C4H5CdN2O4P (P21/c): calculated and measured properties

### Volume
| source | value | notes |
|---|---|---|
| r2SCAN+rVV10 | 10.63 Å³/atom | calculated |
| lab | 11.02 Å³/atom | 293 K, diffraction |